DFT results

- zinc orthosilicate phase IV: r²SCAN computed minimum direct energy gap 3.37 eV; vs measured: Zn2SiO4 (willemite, R-3): band gap = 5.4 eV
- InTa3O9 in P21/m: r²SCAN computed minimum direct energy gap 3.57 eV, computed SOC-corrected band gap 3.48 eV
- ordered CuGa0.5Al0.5Se2 in I-4: r²SCAN computed minimum direct energy gap 0.98 eV
- Sc4Ti3O12 in P-1: r²SCAN computed minimum direct energy gap 3.28 eV
- Ca2Bi2O2S3 in C2/m: r²SCAN computed minimum direct energy gap 2.02 eV, computed SOC-corrected band gap 1.52 eV
- bismuth orthotantalate in I41/a: r²SCAN computed minimum direct energy gap 4.00 eV, computed SOC-corrected band gap 3.23 eV; vs measured: BiTaO4 (P-1): band gap = 2.77 eV (powder, UV-visible diffuse reflectance); BiTaO4 (phase not stated): band gap = 2.6 eV
- LiAlP2S6 in C2/c: r2SCAN+rVV10 computed minimum direct energy gap 3.21 eV
- Cs2SiAs2 in Ibam: r2SCAN+rVV10 computed minimum direct energy gap 1.77 eV
- Bi6WO12 in R-3: r2SCAN+rVV10 computed minimum direct energy gap 2.90 eV, computed SOC-corrected band gap 2.10 eV
- tavorite-type lithium iron sulfate fluoride: r2SCAN+U computed minimum direct energy gap 3.40 eV
- VP2O7 in P21: r2SCAN+U computed minimum direct energy gap 1.11 eV
- KPr(SO4)2 in P-1: r²SCAN (remark: 4f levels left out) computed minimum direct energy gap 6.28 eV
- Ba3Fe3Se7 in P63mc: r2SCAN+rVV10 computed minimum direct energy gap 1.09 eV
- Sr4FeRuO8 in Cmmm: r2SCAN+U computed minimum direct energy gap 1.15 eV
- AgCuAl2Te4 in I-42m: r2SCAN+rVV10 computed minimum direct energy gap 1.03 eV, computed SOC-corrected band gap 0.86 eV
- Ba3CoO4 in C2/c: r2SCAN+U computed minimum direct energy gap 2.58 eV
- AgGaCr4S8 in F-43m: r²SCAN computed minimum direct energy gap 1.26 eV
- Ho(OH)3 in P63/m: r²SCAN (remark: 4f levels left out) computed minimum direct energy gap 4.37 eV
- SrGeSe2 in Pmc21: r2SCAN+rVV10 computed minimum direct energy gap 0.97 eV
- VMoF6 in R-3: r2SCAN+U computed minimum direct energy gap 1.72 eV
- nitratine (nitrate of soda) in R-3c: r²SCAN computed minimum direct energy gap 3.93 eV
- PbFCl-type NdSeF: r²SCAN (remark: 4f levels left out) computed minimum direct energy gap 1.37 eV
- Sr4ZrN4 in P-1: r²SCAN computed minimum direct energy gap 1.37 eV
- FeTa2F12 in P-1: r2SCAN+U+rVV10 computed minimum direct energy gap 3.09 eV, computed SOC-corrected band gap 2.98 eV